{"formula": "Ba1 Fe2 O6 Zr1", "sg": "P4/mmm", "xc": "PW91", "remark": "doubtful: it includes the strain energy of another functional's geometry", "formation energy [eV per atom]": -2.1}
{"formula": "ordered KGaS0.25Se1.75", "sg": "P3m1", "xc": "r2SCAN+D3(BJ)", "formation energy [eV per atom]": -0.2}
{"formula": "Ga2AsSb", "sg": "P3m1", "xc": "PET-OMat-S (machine-learned potential)", "formation energy [eV per atom]": -0.2}
{"formula": "Bi1 Ge2 Sb3 Se8", "sg": "Cm", "xc": "rev-vdW-DF2", "formation energy [eV per atom]": -0.1}
{"formula": "Cu1 Rh1", "sg": "P6_3/mmc", "xc": "PBE", "formation energy [eV per atom]": 0.1}
{"formula": "ordered K0.5Li0.5NbO3", "sg": "R3m", "case": "R3m-type order, 20% pairs of dissimilar atoms", "xc": "r2SCAN", "formation energy [eV per atom]": -2.4}
{"formula": "Al1 Cu2 Pt1", "sg": "P2/m", "xc": "PBE", "formation energy [eV per atom]": -0.4}
{"formula": "ordered NbS1.5Se0.5", "sg": "P-6m2", "case": "P-6m2-type order, 15% pairs of dissimilar atoms", "xc": "r2SCAN", "remark": "doubtful: it includes the strain energy of another functional's geometry", "formation energy [eV per atom]": -1.1}
{"formula": "Al1 N3 Sc2", "sg": "P-3m1", "xc": "SevenNet-l3i5 (machine-learned potential)", "formation energy [eV per atom]": -1.7}
{"formula": "ZrSiO4", "sg": "I-4m2", "experimental value": "ZrSiO4 (zircon, I41/amd): formation enthalpy = -2031.5 kJ/mol (298 K)", "xc": "LDA", "formation energy [eV per atom]": -3.3}
{"formula": "Li3 Sb1 Te4", "sg": "Pm-3m", "xc": "PBE", "remark": "doubtful: it includes the strain energy of another functional's geometry", "formation energy [eV per atom]": -0.3}
{"formula": "Nb3 O8 Ti1", "sg": "C2/m", "xc": "SevenNet-l3i5 (machine-learned potential)", "formation energy [eV per atom]": -2.6}
{"formula": "Cd2 Hg1 S2 Te1", "sg": "P3m1", "xc": "PBEsol", "formation energy [eV per atom]": -0.4}
{"formula": "TaSbO5", "sg": "P2/m", "xc": "MS2", "formation energy [eV per atom]": -2.2}
{"formula": "Mn12 P7 Sc2", "sg": "P-6", "xc": "PBE", "formation energy [eV per atom]": -0.7}
{"formula": "SnGeSe2", "sg": "Cmc21", "xc": "rev-vdW-DF2", "formation energy [eV per atom]": -0.3}
{"formula": "YReIr2Si2", "sg": "Cmmm", "xc": "PBE", "formation energy [eV per atom]": -0.7}
{"formula": "β-Sn3N4", "sg": "P63/m", "xc": "PET-OMAD-S+D3(BJ) (machine-learned potential)", "formation energy [eV per atom]": 0.1}
{"formula": "NbSTe", "sg": "P3m1", "case": "P3m1 order with 20% unlike pairs", "xc": "PBE+D3(BJ)", "formation energy [eV per atom]": -0.8}
{"formula": "Ag1 W4", "sg": "I4/mmm", "xc": "SevenNet-l3i5 (machine-learned potential)", "remark": "doubtful: it relaxed to a cell whose proportions differ from the given one's by over 8%", "formation energy [eV per atom]": 0.4}
{"formula": "Mo3 S5 Se3 Sn1", "sg": "P3m1", "xc": "PBE+D3(BJ)", "formation energy [eV per atom]": -0.6}
{"formula": "HfTiCl8", "sg": "P2", "xc": "PBE+D3(BJ)", "formation energy [eV per atom]": -1.8}
{"formula": "Ga5 N6 Y1", "sg": "P2/m", "xc": "PET-OMAD-S (machine-learned potential)", "formation energy [eV per atom]": -0.4}
{"formula": "Co2 Ir1 Rh1", "sg": "R-3m", "xc": "PBEsol", "formation energy [eV per atom]": 0.1}
{"formula": "Cu2Sb", "sg": "P4/nmm", "experimental value": "formation enthalpy = -12 kJ/mol (thermochemical compilation)", "xc": "SevenNet-0 (machine-learned potential)", "formation energy [eV per atom]": 0.0}
{"formula": "PbZnSeTe", "sg": "P3m1", "xc": "WC", "formation energy [eV per atom]": -0.3}
{"formula": "ordered Ga0.4Al0.6Sb0.4As0.6", "sg": "Cm", "xc": "rSCAN", "remark": "doubtful: it includes the strain energy of another functional's geometry", "formation energy [eV per atom]": -0.4}
{"formula": "ordered Hg0.2Mg0.8S0.6Se0.4", "sg": "R3m", "xc": "MACE-MPA-0 (machine-learned potential)", "formation energy [eV per atom]": -1.1}
{"formula": "ScGa3B3", "sg": "R3m", "xc": "MACE-MPA-0 (machine-learned potential)", "formation energy [eV per atom]": 0.2}
{"formula": "CoIrTi2CuAl5", "sg": "Pm", "xc": "SevenNet-0 (machine-learned potential)", "formation energy [eV per atom]": -0.6}
{"formula": "Pb1 Se8 Ta2 Zr1", "sg": "Cm", "xc": "PBEsol", "formation energy [eV per atom]": -0.6}
{"formula": "Cs4 F12 Mn3 Sr1", "sg": "R-3m", "xc": "PBE+U", "formation energy [eV per atom]": -3.2}